DFT results

Li3MnSb2 [P42/nmc]; DFT-r2SCAN; largest site-resolved magnetic moment 4.09 Bohr magnetons; saturation magnetisation μ_0M_s 0.37 T; magnitude of the spin polarisation P at the Fermi energy 100 %; ferromagnetic stabilization energy relative to the lowest competing magnetic order 40 meV per magnetic atom
MgIn3 [R-3m]; DFT-PBE; density ρ 5.98 g/cm³; energy relative to competing phases 15 meV atom⁻¹; E_coh per atom 2.14 eV per atom; total DOS at the Fermi energy 0.45 per eV per atom
InRhTi6 [Pm-3, #200]; DFT-PBE; density ρ 6.20 g/cm³; energy relative to competing phases 53 meV atom⁻¹; E_coh per atom 5.21 eV per atom; total DOS at the Fermi energy 1.51 per eV per atom
alpha-RuP4 [P21/c]; DFT-r2SCAN; density ρ 4.82 g/cm³; energy relative to competing phases 17 meV atom⁻¹; E_coh per atom 4.48 eV per atom; vs experimental value: density = 4.86 g/cm³ (r (CdP4 type), 298 K, X-ray density)
CoLuS [F-43m, #216]; DFT-PBE; net magnetization 0.00 Bohr magnetons per atom
Li3CuO2 [Ibam]; DFT-r2SCAN; mean atomic volume 9.1 Å^3/atom
PdPt4Ga3 [Pbam]; DFT-PBE; rigidity modulus 37 GPa; modulus of elasticity 105 GPa
AsF6Hg2 [Cmmm, #65]; DFT-r2SCAN; heat of formation -1.87 eV per atom
Ni3Al3Si4 [Im-3m]; DFT-PBE; net magnetization 0.00 Bohr magnetons per atom
MnIr3 [Pm-3m]; DFT-r2SCAN; heat of formation -0.22 eV per atom
RbRuSe2 [C2/c, #15]; DFT-r2SCAN; net magnetization 0.00 Bohr magnetons per atom
spodumene (AlLiO6Si2); DFT-r2SCAN; mean atomic volume 9.7 Å^3/atom; vs experimental value: volume = 9.71 Å³/atom (293 K, diffraction)
Ba3Hf2O7 [I4/mmm], no spin; DFT-HSE06; mean atomic volume 15.8 Å^3/atom
ZrSnF6 [R-3]; r2SCAN+U; density ρ 3.25 g/cm³; energy relative to competing phases 82 meV atom⁻¹; vs experimental value: ZrSnF6 (phase not stated): density = 4.21 g/cm³ (298 K)
Tc5Si3 [I4/mcm]; DFT-r2SCAN; density ρ 8.97 g/cm³; energy relative to competing phases 24 meV atom⁻¹; E_coh per atom 6.09 eV per atom; total DOS at the Fermi energy 0.82 per eV per atom; vs experimental value: Tc5Si3 (phase not stated): density = 8.968 g/cm³ (X-ray)
MnN4V3 [Pm-3m, #221]; DFT-r2SCAN; mean atomic volume 9.0 Å^3/atom